Computed values

compound & symmetry & system & theory & remark & result & experiment \\
\hline
cubic TaKO$_3$ & Pm$\bar{3}$m & - & PBEsol & doubtful: two programs disagree under PBEsol & static relative permittivity 493.9 & static permittivity 242 (298 K, at 200 kHz) \\
tetragonal HgZnNi$_2$Pt$_8$ & I4/mmm & - & PBEsol+SOC & - & electronic DOS in a window of about ±0.4 eV centered on the Fermi energy 1.037 states/eV per atom; maximum spin magnetic moment on a single atom 0.663 Bohr magnetons; magnitude of the largest atomic orbital magnetic moment 0.052 Bohr magnetons & - \\
orthorhombic NaKCs$_2$OAt$_2$ & Immm & - & AM05 & - & average electronic part of the relative permittivity 3.438; isotropically averaged refractive index n(λ → ∞) 1.854 & - \\
Br3 Cd1 Cl3 Rb1 Sb1 & P1, no. 1 & - & HSE06 & - & frequency of the lowest Γ-point optical mode (negative values denote imaginary frequencies) 23.90 cm^-1 & - \\
monoclinic Pt$_2$Sn$_2$S$_7$Te & Cm & applied [001]–[010] shear of +3.6% & r2SCAN+SOC & - & calculated minimum direct energy gap 0.947 eV & - \\
tetragonal BeSiSb$_2$ & I$\bar{4}$2d & - & r2SCAN & without LO-TO splitting & maximum zone-center phonon frequency (no LO-TO splitting) 502 cm^-1 & - \\
trigonal Hf$_2$ZrSe$_4$Te$_2$ & P3m1 & same cell size and shape as ZrPt$_2$Se$_4$Te$_2$ & HSE06+D3(BJ) & - & calculated electronic band gap 0.00 eV & - \\
tetragonal SrBaPF & P4/nmm & - & EV93 & - & hole eff. mass (directional harmonic avg.) 1.512 mₑ & - \\
cubic CuRhZrSc & F$\bar{4}$3m & at 3 gigapascals & PET-OMAD-S (machine-learned potential) & without LO-TO splitting & maximum zone-center phonon frequency (no LO-TO splitting) 239 cm^-1 & - \\
trigonal RuLiF$_6$ & P312 & +2% (11$\bar{2}$0) biaxial strain & BLYP & - & calculated electronic band gap 1.07 eV & - \\
rhombohedral TlRb$_2$NaF$_6$ & R$\bar{3}$ & -2.25% biaxial strain parallel to (0001), zero out-of-plane strain & r2SCAN & without LO-TO splitting & maximum zone-center phonon frequency (no LO-TO splitting) 513 cm^-1 & - \\
cubic AlCo$_3$ & Fm$\bar{3}$m & - & HSE06 & doubtful: the run may have ended in a false, metastable or unconverged electronic or spin state; without LO-TO splitting & maximum zone-center phonon frequency (no LO-TO splitting) 340 cm^-1 & - \\
triclinic TiTeSe$_2$S$_2$ & P$\bar{1}$ & +2.4% (100) biaxial strain & LDA & - & calculated minimum direct energy gap 0.171 eV & - \\
Ni2Si & P-62m & - & PET-OMat-S (machine-learned potential) & - & atomic volume 11.0 Å^3/atom & Ni2Si (P63/mmc): volume 10.22 Å³/atom (diffraction) \\
trigonal Ag$_2$LaBaSb$_2$ & P$\bar{3}$m1 & same cell size and shape as BaLaPd$_2$Sb$_2$ & rSCAN & - & electronic DOS in a window of about ±0.2 eV centered on the Fermi energy 0.488 states/eV per atom & - \\
tetragonal Au$_4$K$_6$BrCl & I4/mmm & - & BEEF-vdW & - & incompressibility 15 GPa & - \\